First-principles data

Fe2O3 (ferric oxide) (No. 167) | DFT-LDA | DOS within ~0.2 eV of EF: 0.899 states/eV per atom | spin polarization around the Fermi energy: -86.06 % | largest local spin magnetic moment μ_spin: 0.978 Bohr magnetons; vs observed: ordered moment = 4.9 μB (α, for Fe, 4.2 K)
WMoTe4 (P21/m) | r²SCAN+D3(BJ) | formation energy from the elements: -0.20 eV/atom
Co3 Ni1 Si8 (No. 139), neutral native Ni interstitial, 24-atom cell, from the pure elements | DFT (PBE) (remark: doubtful: it includes the strain energy of another functional's geometry) | formation energy: 0.45 eV
NiAs-type PtSn (No. 194), (10-10) surface plane, 3.6 Å film | DFT (r2SCAN) | mean nearest-neighbor separation: 2.653 angstrom | height difference between the highest and lowest nuclei in the film: 1.869 angstrom | minimum distance between any two atoms: 2.653 angstrom
CoAl2 (P-3m1), (11-20) surface, 6.9 Å film | DFT (PBEsol) | mean nearest-neighbor separation: 2.384 angstrom | height difference between the highest and lowest nuclei in the film: 5.611 angstrom | minimum distance between any two atoms: 2.337 angstrom
Bi1 Sb1 Sn1 Te4 (No. 160) | LAK (remark: doubtful: it includes the strain energy of another functional's geometry) | formation energy from the elements: -0.10 eV/atom
Mo1 S1 Se1 (No. 62) | HSE06@PBE | calculated Eg: 1.35 eV; vs observed: Mo1 S1 Se1 (P3m1): optical gap = 1.68 eV (film, 1 layer, photoluminescence)
Br1 Cl1 Cs1 I1 Pb1 (No. 47) | DFT (PBEsol) | calculated Eg: 1.28 eV
Ga1 Li2 (No. 63), neutral Li vacancy defect (8-fold site), 36-atom cell | DFT (r2SCAN) | average outward breathing displacement of the defect's nearest neighbours: -0.274 angstrom | maximum atomic displacement in the host lattice: 0.681 angstrom
Se4 Sn1 Ta1 (No. 12), 2D slab, 2 layers | PBE+D3(BJ) | mean nearest-neighbor separation: 2.639 angstrom | geometric thickness (center to center of the outermost atoms): 9.395 angstrom | mean interlayer spacing ⟨d⟩: 6.002 angstrom
S1 Se1 Sn2 (No. 38) | rev-vdW-DF2 | volume: 25.5 Å3/atom
SnGe (P3m1), neutral Cu interstitial, 24-atom cell | DFT (r2SCAN) | DOS within ~0.4 eV of EF: 0.120 states/eV per atom
Al2 Li1 Rh1 (No. 225), Ge substituting for Al, 1 in 16 | DFT (PBEsol) (remark: doubtful) | substitutional energy: 0.44 eV
SrInAs (P3m1), Na substituting for Sr, 25% Na | BLYP+D3 | calculated largest energy gap near the Fermi level: 0.462 eV | calculated E_gap (HOMO-LUMO): 0.000 eV
GaSc5N6 (P-6m2), neutral Sc vacancy (site 2 of 3), 36-atom cell, from the pure elements | DFT (r2SCAN) | formation energy: 10.49 eV
Sn2 W1 (No. 180), (0001) surface plane, 7.5 Å film | DFT (PBEsol) | work function Φ: 4.39 eV
La1 Na1 Te2 (No. 166), (10-10) surface plane, 7.9 Å film | vdW-DF-C09 (remark: doubtful: it includes the strain energy of another functional's geometry) | surface energy per unit area: 0.88 J/m^2
PbSnO2 (P4mm), sheet, 3 layers | rev-vdW-DF2 | energy of cleavage: 0.66 J/m^2
CaMgO4 (P21/c), neutral Ca vacancy, 24-atom cell | AM05 | net magnetic moment of the simulation cell (spin only): 1.916 Bohr magnetons | largest local spin magnetic moment μ_spin: 0.242 Bohr magnetons
Nb1 O4 Ti1 (No. 119) | DFT (PBE) | unit-cell edge length a: 3.925 angstrom | unit cell dimension c: 9.791 angstrom | ρ: 4.508 g/cm3 | mean nearest-neighbor separation: 2.006 angstrom | minimum distance between any two atoms: 2.004 angstrom
Co1 Fe1, thin film exposing the (001) face, about 8 Å thick ({110} on the underlying cubic axes) | DFT (r2SCAN) | net magnetization: 2.35 Bohr magnetons per atom
Au1 Pd1, thin film exposing the (001) face, about 12 Å thick ({111} on the underlying cubic axes), with Ag for the outermost Pd | WC | DOS within ~0.2 eV of EF: 0.390 states/eV per atom
Al2 Ru1 (No. 139) | rev-vdW-DF2 | calculated E_gap (HOMO-LUMO): 0.000 eV
N3 Ti2 Zr1 (No. 139), (110) surface plane, 4.4 Å film | DFT-LDA | work function Φ: 2.84 eV